Simulation summary

DFT-r2SCAN predicts that a vanadium atom occupying a titanium lattice site in Mg₂TiO₄ (magnesium titanium oxide) [Pbam] (1/4 substitution) has a total spin magnetic moment of the cell of 1 μB and a largest atomic spin magnetic moment of 0.840 μB.
When DyVO4 (I41/amd) is measured, the volume is 13.42 Å³/atom (diffraction). PET-OMat-S (machine-learned potential) predicts that scheelite-type DyVO₄ has a mean atomic volume of 12.2 Å³ per atom.
DFT-HSE06 predicts that Pb substituting for In (site 3 of 3) in Ca2In8Sn [Cmmm] (1 in 24) has a mean density of states in a window of roughly ±0.4 eV centred on EF of 0.443 states/eV per atom.
PET-OMAD-S (machine-learned potential) predicts that Sr3Al2Ge4 [C2/m] has a mean atomic volume of 23.8 Å³ per atom.
DFT-PBEsol predicts that a (110)-oriented surface of Mn-Fe-Al compound MnFeAl₂ [Fm3̄m] (4.1 Å thick layer) has an average distance from each atom to its closest neighbor of 2.548 Å, a slab thickness d between the centres of the outermost atoms of 2.703 Å and a min. internuclear distance of 2.537 Å.
DFT-HSE06 predicts that a (100)-oriented surface of ordered CdS₀.₈Te₀.₂ [I4̄m2] (8.5 Å thick layer) has an average distance from each atom to its closest neighbor of 2.522 Å, a slab thickness d between the centres of the outermost atoms of 7.633 Å and a min. internuclear distance of 2.477 Å.
DFT-PBEsol gives the point defect Fe_Mn in YMnGe (yttrium manganese germanide) [Pnma] (1/8 substitution) a lattice constant a of 6.939 Å, a cell length b of 4.073 Å, a c-axis length of 7.783 Å, an avg. dopant–NN distance (4 neighbors) of 2.540 Å and a ΔV_atom/V_atom of -0.709 %.
DFT-PBEsol gives the point defect Fe_Ir (5-fold site) in Ir₅Ge₇ (iridium germanide) [I4mm] (1/15 substitution) a mean density of states in a window of roughly ±0.4 eV centred on EF of 0.416 states/eV per atom.
DFT (LDA) gives a (112̄0)-oriented surface of Mg-Au-Ag compound Mg₃Au₂Ag₂ [R3̄m] (9.2 Å thick layer) an electron work function of 4.14 eV.
HISS gives a (110) slab of Pd₈Te (palladium telluride) (ca. 12 Å thick, outermost palladium exchanged for nickel) a calculated bandgap of 0.00 eV.
r²SCAN+D3(BJ) gives a two-dimensional (2D) nanosheet of InSbTe₃ [Pnma] (4 ML) an average distance from each atom to its closest neighbor of 2.806 Å, a thickness d from the bottommost to the topmost atom of 27.63 Å and an avg. interlayer spacing of 7.379 Å.
DFT-r2SCAN gives the point defect In_Cr in rock-salt CrN (1/16 substitution) (remark: not the ground state; doubtful) a total spin magnetic moment of the cell of 42.64 μB.
DFT (LDA) predicts that the neutral point defect Te_S (next to 3 Bi and 3 Sb) in Bi₃SbS₃Te₃ [Cm] (30-atom supercell, elemental reference states) (remark: doubtful: it includes the strain energy of another functional's geometry) has a defect formation enthalpy ΔHf of 0.65 eV.
DFT-HSE06 gives a (001)-oriented surface of MnP-type FeAs (11.8 Å thick layer) (remark: not the ground state; doubtful: it includes the strain energy of another functional's geometry) a surface energy γ of 0.43 J m⁻².
DFT-PBEsol predicts that the point defect In_Al in Ba-Sr-Pd-Al compound BaSrPdAl [R3m] (1/7 substitution) has a mean density of states in a window of roughly ±0.4 eV centred on EF of 0.889 states/eV per atom.
HISS gives Si substituting for C (site 2 of 2) in Nb4WC2N3 [P3m1] (25% Si) a mean density of states in a window of roughly ±0.4 eV centred on EF of 0.212 states/eV per atom.
DFT-r2SCAN predicts that HfTi₃C₂N₂ [Pmmm] has a lattice constant a of 3.099 Å, a cell length b of 4.342 Å and a c-axis length of 6.213 Å.
DFT (LDA) predicts that the point defect N_O (site 2 of 3) in BaWO₄ (barium tungsten oxide) [P2₁/m] (1/16 substitution) (remark: doubtful: it includes the strain energy of another functional's geometry) has a substitution energy of 4.46 eV.
DFT (LDA) predicts that the (010) surface of HgZn2SSe2 [Cm] (8.0 Å film) has a calculated minimum direct band gap of 1.295 eV.
r²SCAN+D3(BJ) gives the neutral point defect V_Y (site 1 of 2) in Y₂H₂ClI₃ [P3m1] (32 atoms/cell) (remark: doubtful: the moment doesn't fit the electron count, so bands are partly filled on this k-mesh) a total spin magnetic moment of the cell of 2.556 μB and a largest atomic spin magnetic moment of 0.245 μB.
DFT (LDA) predicts that a (010)-oriented surface of BaMgO₂ (barium magnesium oxide) [Pnma] (6.9 Å thick layer) (remark: doubtful: the cells may differ in a second way, such as a distortion that only some of them made, so their differences needn't come from the stated change) has a calculated bandgap of 2.65 eV.
DFT-r2SCAN gives a (010)-oriented surface of BaMnF₄ (barium manganese fluoride) [Cmc2₁] (22.6 Å thick layer) (remark: not the ground state) a surface energy γ of 0.38 J m⁻².
DFT-PBEsol gives the neutral point defect Sᵢ in La₃CdAlS₇ (lanthanum cadmium aluminum sulfide) [P6₃] (24 atoms/cell) a calculated width of the largest electronic gap close to EF of 1.300 eV and a calculated occupied-unoccupied gap of 1.300 eV.
DFT-r2SCAN predicts that the (100) surface of GaAl2BN4 [I-4] (10.6 Å film) (remark: doubtful: a missing or small moment may come from starting with too little spin, or none) has an electron affinity (EA) of 5.88 eV.
r²SCAN+D3(BJ)-ATM+SOC predicts that the Hf-Zr-Mo-Rh compound HfZrMoRh [P4mm] has a mean density of states in a window of roughly ±0.4 eV centred on EF of 0.755 states/eV per atom.
DFT-r2SCAN gives a (010)-oriented surface of WAlO₄ (tungsten aluminum oxide) [P2₁/c] (9.0 Å thick layer) a mean density of states in a window of roughly ±0.2 eV centred on EF of 0.399 states/eV per atom.
DFT-HSE06 gives a two-dimensional (2D) nanosheet of ScGeBiTe₄ [R3m] (1 layer thick) (remark: doubtful) an IP of 6.17 eV.
DFT-PBEsol predicts that Na₃NpO₄ (sodium neptunium oxide) [Fmmm] has a largest atomic spin magnetic moment of 1.666 μB.
PBEsol+DMFT predicts that BaRhPdSb₂ (barium rhodium palladium antimonide) [P4/nmm] has a largest screened d-shell local moment in the paramagnetic phase of 0.045 μB, a largest instantaneous d-electron local moment of 1.122 μB and a quasiparticle mass renormalisation of 1.047.
DFT-r2SCAN predicts that Cu₂GaBSeS₃ [Cc] has an average Se nearest-neighbor distance of 2.105 Å and an average S nearest-neighbor distance of 1.968 Å.
EAM (force field) predicts that a (112̄0)-oriented surface of Ti-Co-Al compound TiCo₂Al₂ [R3m] (6.9 Å thick layer) (remark: doubtful: the cells may differ in a second way, such as a distortion that only some of them made, so their differences needn't come from the stated change) has a surface energy γ of 1.46 J m⁻².
DFT-r2SCAN gives a (010)-oriented surface of CoPS [Pmn2₁] (17.5 Å thick layer) an electron work function of 5.19 eV.